Computed values

Crystal, Space group, lab value, Method, Remark, Result
hcp vanadium, P63/mmc, -, EAM (force field), doubtful: it relaxed to a cell whose proportions differ from the given one's by over 8%, E − E_bcc 157.6 meV atom⁻¹
rhombohedral Zr2PbB, R-3m, -, r2SCAN, -, D(E) averaged from about 0.2 eV below to about 0.2 eV above E_F 0.291 states/eV per atom; mean carrier speed at the Fermi energy 6.458 10⁵ m/s
orthorhombic ZrTi5AlAs2, Amm2, -, PBEsol, -, D(E) averaged from about 0.2 eV below to about 0.2 eV above E_F 0.447 states/eV per atom
monoclinic C14H8S2, P21/c, "optical gap 3.25 eV (powder, absorption edge in diffuse reflectance)", HLE17, -, calculated VBM–CBM gap 2.84 eV